* Al2HfO6Sr (Imm2): HSEsol calculated bandgap 5.51 eV
* O2Ti (Fd-3m), -1.2% biaxial strain parallel to (001): GGA-PBEsol calculated bandgap 3.29 eV; vs lab value: unstrained O2Ti (phase not stated): band gap 3.01 eV
* AlAs2Ga2Sb (I-4m2): HSE06 hybrid DFT calculated bandgap 0.91 eV
* alpha-SeSn, biaxially strained by +2.4% in the (100) plane, cell otherwise fixed: PBE0@PBE (remark: doubtful: the step to a band edge, which was taken from another method's bands, may not hold here) calculated bandgap 1.81 eV; vs lab value: unstrained SeSn (orthorhombic GeS type, Pnma): band gap 0.9 eV
* GeO6Si2 (C222): LAK calculated bandgap 5.21 eV
* InAlN2 (P3m1): r2SCAN meta-GGA calculated bandgap 0.97 eV; vs lab value: Al0.5In0.5N (alloy, wurtzite, P63mc): optical gap 2.56 eV (film, sputtered on sapphire, degenerate n-type 10^20-10^21 cm-3, Burstein-Moss shifted)
* Pb2SSe, two-dimensional crystal: GGA-PBE calculated bandgap 1.44 eV
* AlGa2NP2 (P3m1): GGA-PBE calculated bandgap 0.00 eV
* MoS2Se2W (Cm), uniaxially strained by +3.6% along [001]: HSE03 calculated bandgap 1.08 eV; vs lab value: MoS2Se2W (alloy, P63/mmc): optical gap 1.74 eV (nanostructure, UV-Vis absorbance)
* N3Sc2Y (I4/mmm), +1.6% biaxial strain parallel to (001): HSEsol calculated bandgap 0.96 eV
* CdZnSeTe (P3m1), -1.5% biaxial strain in the (10-10) plane: HSE06 hybrid DFT calculated bandgap 1.57 eV
* Ga8Se7Te (P3m1): PBEsol+D3 calculated bandgap 0.54 eV